We ran HSE06+D3 on L12 Ni3Fe and found that its volume per atom is 10.8 Å3/atom. In the lab, it shows a volume of 11.14 Å³/atom (diffraction). We ran vdW-DF-cx on pyrite iron disulfide and found that its magnetic moment is 0.00 μB/atom. When gallium tribromide (GaBr3) (P21/c, monoclinic) is calculated with revPBE+D3, the formation enthalpy is -0.79 eV per atom. When GaBr3 (phase not stated) is measured, the formation enthalpy is -92.4 kcal/mol (298 K). We ran OFR2 on Heusler SnTiPd2 (Fm-3m, cubic) and found that its a is 6.386 Å. In experiments on SnTiPd2 (Fm-3m), a = 6.335 Å (cubic MnCu2Al-type full Heusler, 300 K, powder XRD). We ran revPBE+D3 on AlB2-type manganese diboride and found that its volume per atom is 7.4 Å3/atom. As measured, it has a volume of 7.93 Å³/atom (diffraction). We ran revTPSS on neodymium tetraboride (NdB4) (P4/mbm, tetragonal) and found that its volume per atom is 10.6 Å3/atom. As measured, it has a volume of 10.56 Å³/atom (diffraction). We ran revTPSS on scheelite SrWO4 (I41/a) (remark: without LO-TO splitting) and found that its highest-frequency Γ mode without LO–TO splitting is 914 cm⁻¹. When it is measured, the highest zone-centre phonon is 921 cm⁻¹ (room-temperature Raman scattering). When 2H-molybdenum diselenide (P63/mmc, hexagonal) is calculated with r2SCANh, the a is 3.305 Å and the c lattice constant is 13.652 Å. In experiments on it, a = 3.288, c = 12.925 Å (2H hexagonal, powder, 300 K, X-ray pair distribution function refinement). When B11 TiAg (P4/nmm) is calculated with LAK, the formation enthalpy is 0.02 eV per atom. Experimentally, it has a formation enthalpy of -3.199 kJ/mol, or -0.01658 eV/atom (powder, direct synthesis calorimetry). We ran r²SCAN on CaTe2O5 (P21/c, monoclinic) and found that its formation enthalpy is -1.76 eV per atom. We ran r2SCAN-L on Rh3Th (Pm-3m, cubic) and found that its formation enthalpy is -0.71 eV per atom. Experimentally, it has a formation enthalpy of -321.7 kJ/mol (cubic, 298 K). We ran PBE on Ce15B8N25 (R-3c, rhombohedral) and found that its Ce spin magnetic moment ms is 0.33 μ_B. We ran G0W0@r2SCAN on HgSb4S8 (C2/c, monoclinic) (geometry: r2SCAN-rVV10) and found that its theoretical band gap is 1.76 eV. When HgSb4S8 (C2/c) is measured, the band gap is 1.6 eV (295 K, p-type). We ran r²SCAN on K3CdB5O10 (P21/c) and found that its theoretical band gap is 4.50 eV. We ran PBE0 on skutterudite iridium triantimonide and found that its a is 9.270 Å. When it is measured, a = 9.253 Å. When monoclinic Cu2GeS3 (Cc) is calculated with B3LYP, the theoretical direct gap Eg^dir is 1.39 eV. Experimentally, Cu2GeS3 (Cc) has a band gap of 1.59 eV (exciton photoluminescence).